Calculated properties

At the PBEsol+D3 level, ordered GaP0.8Sb0.2 (#44) (+1% biaxial strain in the (100) plane, other dimensions held) shows a theoretical smallest direct gap of 0.579 eV.
At the HSE06 level, KSbO2 (#15) shows a theoretical smallest direct gap of 2.931 eV.
At the rMGGAC level, BeAl2SiN4 (#121) shows a theoretical smallest direct gap of 4.298 eV.
According to r2SCAN, Pb3GeSSe3 (#8) has a theoretical smallest direct gap of 0.834 eV.
At the HISS level, ZnTa2N4 (Fd-3m) shows a theoretical smallest direct gap of 1.662 eV and a hole mass (harmonic mean over directions) of 0.426 m_e.
According to mBJ, Al2CO (P-4m2) (+1% biaxial strain in the (001) plane) has a theoretical smallest direct gap of 2.556 eV.
According to B3PW91, dilanthanum triselenide (#167) has a theoretical smallest direct gap of 3.652 eV. Measurements on La2Se3 (I-43d) find a band gap of 2.3 eV.
According to r2SCAN, HfSH2 (R3m) (remark: doubtful: two programs disagree under PBEsol) has a theoretical smallest direct gap of 0.873 eV.
According to HSE06, zinc-blende GaSb (F-43m) has a theoretical smallest direct gap of 0.801 eV. Experimentally, it has a band gap of 0.7 eV (sphalerite).
At the PBEsol level, Rb2PbCd2Se4 (rubidium lead cadmium selenide) (#12) (+3% uniaxial strain along [010], other dimensions held) shows a theoretical smallest direct gap of 1.776 eV.
At the PBEsol level, HgZn2CdSSe3 (Cm) (+0.75% biaxial strain in the (001) plane) shows a theoretical smallest direct gap of 0.320 eV.
At the GW (G0W0 from HSE06) level, InNbF6 (indium niobium fluoride) (#225) shows a theoretical smallest direct gap of 7.787 eV.
According to HSE06, ordered Cd0.25Hg0.75Te (#160) (at 1 GPa) has a theoretical smallest direct gap of 0.270 eV.
At the PBEsol level, GaAlB2N4 (R3m) (+1% biaxial strain in the (0001) plane) shows a theoretical smallest direct gap of 3.560 eV.
According to HSE06, aluminium nitride (#216) (at 4 GPa) has a theoretical smallest direct gap of 5.749 eV. In the lab, AlN (F-43m) shows a smallest direct gap of 5.93 eV (film, spectroscopic ellipsometry).
At the CAM-B3LYP level, trimagnesium dinitride (#167) shows a theoretical smallest direct gap of 5.562 eV. Experiment gives Mg3N2 (anti-bixbyite, Ia-3) a band gap of 2.8 eV.